DFT results

Task: estimate the r2SCAN result for tantalum pentoxide (Ta₂O₅) [Cmmm].
Answer: hole mass (harmonic mean over directions) 2.195 m_e

Task: estimate the GFN1-xTB (tight binding) result for GeC [R-3m] (remark: without LO-TO splitting).
Answer: highest zone-center phonon 941 cm-1

Experiment gives unstrained BeSe (zincblende, F-43m) a smallest direct gap of 5.5 eV (direct gap at zone centre).
Task: estimate the MS2 result for B3 beryllium selenide (uniaxial strain ε = +2% along [110]).
Answer: theoretical smallest direct gap 4.995 eV

Task: estimate the SCAN result for MnTiSr₂O₆ [P4/mmm] (remark: not the ground state).
Answer: magnetic moment 0.30 μB/atom

Task: estimate the LDA result for rock salt lanthanum monoselenide.
Answer: density of states within about 0.2 eV of the Fermi level 0.501 states/eV per atom, mean Fermi velocity 8.415 10⁵ m/s, shear modulus (Hill average) 32.54 GPa, Young's modulus (Hill average) 86.42 GPa, elastic constant C11 208.4 GPa and elastic constant C12 21.21 GPa

Q: What does optB86b-vdW give for a sheet of SnVSe₄ (+0.75% in-plane biaxial strain)?
A: The magnetic moment is 0.14 μB/atom.

Task: estimate the LDA result for SnHfPb₂O₆ [I4mm].
Answer: hole mass (harmonic mean over directions) 0.646 m_e

Task: estimate the GFN1-xTB (tight binding) result for GeSi5N8 [R-3m] (-1.5% biaxial strain in the (0001) plane).
Answer: theoretical smallest direct gap 2.508 eV

Q: What does PET-OMat-S (machine-learned potential) give for AlGa₂NP₂ [Imm2]?
A: The volume is 17.1 Å³/atom.

Measurements on unstrained ZnS (sphalerite, F-43m) find a band gap of 3.6 eV (at Γ).
Q: What does PBE0@PBE give for zinc blende ZnS [F-43m] (-2% biaxial strain in the (001) plane)?
A: The theoretical band gap is 4.30 eV.

Task: estimate the LDA result for ScCuAsCl [R3m].
Answer: formation energy -0.77 eV/atom

Task: estimate the HSEsol result for SnHgPb₄Se₆ [P3̄m1] (remark: doubtful: the step to a band edge, which was taken from another method's bands, may not hold here).
Answer: theoretical band gap 0.58 eV

Q: What does rSCAN give for CuAu-I Ga₀.₅Al₀.₅As (-1.5% (001) biaxial strain)?
A: The volume is 22.4 Å³/atom.

Q: What does SevenNet-l3i5 (machine-learned potential) give for SnCdTi₄C₂ [P6̄m2] (remark: without LO-TO splitting)?
A: The highest zone-center phonon is 537 cm-1.

Measurements on PbS0.5Se0.5 (alloy, Fm-3m) find a band gap of 0.33 eV (300 K).
Q: What does PBEsol give for Pb2SSe [Pmm2]?
A: The theoretical smallest direct gap is 0.379 eV.

Experiment gives unstrained SrTe (Fm-3m) a smallest direct gap of 3.6 eV (optical spectroscopy).
Q: What does PBE+D3 give for NaCl-type strontium telluride (-3.6% (111) biaxial strain)?
A: The theoretical band gap is 1.37 eV.